DFT results

formula & symmetry & case & functional & remark & result & experiment \\
\hline
MgPd$_{14}$Ga & P4/mmm & - & r²SCAN & - & bulk modulus B 173 GPa & - \\
Nb$_3$Te$_4$ & P6$_3$/m & - & PBEsol & - & magnetic moment 0.00 μ_B/atom & - \\
Pt$_5$Zn$_6$(123) & Immm & - & r²SCAN & - & workfunction 4.85 eV & - \\
Cu$_2$CdGeTe$_4$ & Pmn2$_1$ & - & r2SCAN+rVV10 & - & ΔH$_f$ -0.19 eV/atom & - \\
DyCuGa(20$\bar{1}$) & C2/m & - & the study of adsorption in HSE06 (starting from r2SCAN's structures) & - & HSE06 adsorption energy of S -2.36 eV & - \\
LaNiSb & P6$_3$/mmc & - & vdW-DF-cx & - & atomic volume 23.1 Å³/atom & - \\
Ag$_2$Cd$_3$Cl$_8$ & R$\bar{3}$m & - & r2SCAN+rVV10 & - & magnetic moment 0.00 μ_B/atom & - \\
ZrSi$_2$O$_6$ & C2/c & - & HSE06 with spin-orbit coupling & - & calculated band gap E$_g$ 6.79 eV & - \\
Dy$_3$Au$_4$Zn$_2$ & Amm2 & - & r2SCAN+rVV10 & - & bulk modulus B 106 GPa & - \\
GdTa$_3$O$_9$ & P2$_1$/m & - & r²SCAN & the magnetic order is undecided & highest magnetic moment on any atom 6.89 μB; net magnetization 0.00 T; energy by which FM order is favored over the best competing order 0.0 meV per magnetic atom & - \\
NaFe(TeO$_3$)$_2$ & Pbca & - & r2SCAN+U & - & density 5.14 g/cm^3; decomposition energy ΔE$_d$ (compound minus competing phases) -9 meV/atom & - \\
MnP-type RhGe(011) & - & - & r²SCAN & - & r²SCAN ΔE$_{ads}$(N) 1.23 eV; r²SCAN ΔE$_{ads}$(O) 1.20 eV; nitrogen adsorption energy minus oxygen adsorption energy with the r2SCAN meta-GGA functional 0.03 eV & - \\
pyrochlore Cd$_2$Sb$_2$O$_7$ & - & - & r²SCAN & - & atomic volume 12.4 Å³/atom & - \\
Yb$_3$Ga$_5$O$_{12}$ garnet & - & - & HSE06+D3 & - & calculated E$_g$^dir 4.95 eV; calculated electronic band gap E$_g$ with SOC included 4.71 eV; density 7.93 g/cm^3; decomposition energy ΔE$_d$ (compound minus competing phases) -37 meV/atom & - \\
Zr$_6$CoGa$_2$ & P$\bar{6}$2m & - & r²SCAN & - & shear modulus μ 56 GPa; E 145 GPa & - \\
Nb18CrGa11 & C2 & - & r²SCAN & - & bulk modulus B 175 GPa & - \\
Ba$_{15}$SrCu$_{16}$O$_{24}$ & Cm & - & r2SCANh & - & magnetic moment 0.00 μ_B/atom & - \\
Y$_2$Ti$_2$O$_5$S$_2$ & I4/mmm & - & HSE06 & - & calculated E$_g$^dir 1.97 eV; calculated electronic band gap E$_g$ with SOC included 1.92 eV & band gap = 1.9 eV \\
Ta$_4$Ga$_2$C(061) & Pbam & - & r²SCAN & - & workfunction 3.93 eV & - \\
Ho$_2$MgTe$_4$ & Fd$\bar{3}$m & - & r²SCAN & - & minimum swap energy ΔE$_{swap}$ over pairs of unlike atoms 1.27 eV & - \\
Ba3WO6 & Fm-3m & - & r²SCAN & - & atomic volume 17.3 Å³/atom & - \\
Ca$_{16}$CrMo$_{15}$O$_{48}$ & P$\bar{1}$ & - & r2SCAN+U & - & highest magnetic moment on any atom 2.40 μB; net magnetization 0.02 T; energy by which FM order is favored over the best competing order -47 meV per magnetic atom & - \\
pyrochlore Lu$_2$Ru$_2$O$_7$(110) & - & - & r²SCAN & - & workfunction 4.51 eV & - \\
Hf$_2$Zr$_3$N$_4$(0001) & P$\bar{3}$m1 & slab: large & RPBE & - & ΔE_CO* (RPBE) -2.889 eV & - \\
Gd$_4$N$_2$Se$_3$ & C2/m & ion: Cu, by: interstitial, directions: 1 & a search for hops corrected in HSE06 (with a learned potential, which alone relaxed some or all structures) & here with no correction for the supercell's size & lowest barrier to long-range interstitial Cu migration with the HSE06 hybrid functional 0.883 eV & - \\
Pt$_5$Ga$_3$ & Cmmm & - & r²SCAN & - & atomic volume 14.9 Å³/atom & volume = 14.74 Å³/atom (diffraction) \\
NbTe$_2$ & P$\bar{6}$m2 & scheme: MBD-FI, parts: layers & HSE06+TS & - & exfoliation energy from HSE06 with the Tkatchenko–Scheffler correction 37.93 meV/Å^2 & - \\
K$_2$ZnGeO$_4$ & Pca2$_1$ & - & the study of doping limits (r2SCAN, against HSE06's band edges) & - & p-type doping limit relative to the valence band maximum 1.01 eV; CBM energy minus n-type Fermi-level pinning energy 0.33 eV & - \\
Mg$_5$Au$_3$ & I4/mcm & - & r²SCAN & - & magnetic moment 0.00 μ_B/atom & - \\
Hg$_2$Ge$_2$AsP$_3$ & C2 & - & HSE06 & - & calculated band gap E$_g$ 0.48 eV & - \\
Ta$_3$B$_2$(110) & P4/mbm & - & r²SCAN & - & surface energy σ 3.57 J/m2 & - \\
Ba$_2$CaTi$_3$O$_9$(001) & P4/mmm & - & r2SCAN+rVV10 & from the mean of two faces 3.3 eV apart; about 1.8 eV more on a face of like energy; the crystal distorts in a learned potential & CBM depth below vacuum (semi-local functional) 2.39 eV; semilocal IP 4.59 eV & - \\